SCAN+rVV10 run on Ca₄NiSe₆ in R3̄c finished: calculated lowest direct bandgap = 0.227 eV
HSE run on GaAlAs₂ in R3m finished: calculated lowest direct bandgap = 1.901 eV
TASK run on CsHgAlCl₆ in P312 finished: calculated lowest direct bandgap = 3.857 eV
HSE06@PBE run on Mg2Si in Fm-3m finished: calculated lowest direct bandgap = 2.563 eV; vs measured: smallest direct gap 2.17 eV (roughly, at 77 K, by reflectivity)